We ran revPBE on Ba4NaSb3O12 [Im-3m] and found that its V/N is 15.2 Å3/atom. When it is measured, the volume is 14.18 Å³/atom (298 K, diffraction).
When GdScS3 [Pnma] is calculated with r2SCAN+D3, the V/N is 21.2 Å3/atom. When it is measured, the volume is 21.24 Å³/atom (diffraction).
We ran PBE+D3 on rock-salt ScN [Fm-3m] and found that its V/N is 11.2 Å3/atom. Experiment gives it a volume of 10.94 Å³/atom (diffraction).
We ran revPBE+D3 on Ta4AlC3 [P63/mmc] and found that its V/N is 12.5 Å3/atom. Experiment gives it a volume of 12.64 Å³/atom (293 K, diffraction).
When V4Ba2Te3O18 [C2/c] is calculated with B3LYP (remark: it relaxed far from the starting structure), the V/N is 16.8 Å3/atom. Experiment gives it a volume of 15.09 Å³/atom (293 K, diffraction).
When cotunnite-type tin(II) chloride is calculated with B3LYP (remark: it relaxed far from the starting structure), the V/N is 35.4 Å3/atom. Experimentally, SnCl2 (Pnma) has a volume of 26.49 Å³/atom (diffraction).
When B1 lithium hydride is calculated with r2SCANh, the V/N is 8.0 Å3/atom. When LiH (Fm-3m) is measured, the volume is 8.16 Å³/atom (diffraction).
When helvine (Mn4Be3Si3O12S) is calculated with rVV10, the V/N is 12.5 Å3/atom. Experimentally, it has a volume of 12.14 Å³/atom (diffraction).
We ran r2SCAN meta-GGA on orthorhombic strontium dihydride and found that its V/N is 14.8 Å3/atom. In experiments on SrH2 (Pnma), the volume is 14.93 Å³/atom (293 K, diffraction).
We ran RPBE on monazite cerium orthophosphate and found that its V/N is 13.4 Å3/atom. Experiment gives it a volume of 12.45 Å³/atom (diffraction).
We ran DFT (PBE) on Bi3FeMo2O12 [C2/c] and found that its V/N is 14.4 Å3/atom.
We ran DFT (PBEsol) on rock-salt barium monotelluride [Fm-3m] and found that its V/N is 41.8 Å3/atom. Measurements on it find a volume of 42.62 Å³/atom (diffraction).
When Ba4B11O20F [Cmc21] is calculated with RPBE (remark: it relaxed far from the starting structure), the V/N is 13.2 Å3/atom. As measured, it has a volume of 12.04 Å³/atom (296 K, diffraction).
We ran r2SCAN+rVV10 on NbPt3 [P21/m] and found that its V/N is 15.5 Å3/atom. Experimentally, NbPt3 (P21/m) has a volume of 15.35 Å³/atom (diffraction).
When MnP-type platinum monogermanide [Pnma] is calculated with LAK, the V/N is 17.1 Å3/atom. In experiments on it, the volume is 16.14 Å³/atom (diffraction).
We ran optB88-vdW on Sn4As3 [R-3m] and found that its V/N is 26.2 Å3/atom. Experiment gives it a volume of 24.76 Å³/atom (diffraction).
When magnetite (Fe3O4) [Fd-3m] is calculated with r2SCAN+rVV10, the V/N is 10.3 Å3/atom. In experiments on it, the volume is 10.56 Å³/atom (diffraction).
We ran vdW-DF2 on Heusler GaMnRu2 and found that its V/N is 14.4 Å3/atom.
When dimagnesium silicide (Mg2Si) [Fm-3m] is calculated with PBE+D3, the V/N is 20.6 Å3/atom. In experiments on it, the volume is 21.34 Å³/atom (diffraction).
When iron germanide (Fe2Ge3) [P-4c2] is calculated with optB86b-vdW, the V/N is 13.5 Å3/atom.
When lanthanum nickel dicarbide (LaNiC2) [Amm2] is calculated with PBE+D3, the V/N is 13.6 Å3/atom.
We ran HSE06 hybrid DFT on indium trichloride (InCl3) [C2/m] and found that its V/N is 31.3 Å3/atom.
When tenorite (copper(II) oxide) is calculated with rVV10, the V/N is 11.3 Å3/atom. In experiments on CuO (C2/c), the volume is 10.13 Å³/atom (diffraction).
We ran rev-vdW-DF2 on TlAgTe2 [I-4m2] and found that its V/N is 29.3 Å3/atom. When TlAgTe2 (I-4m2) is measured, the volume is 29.23 Å³/atom (diffraction).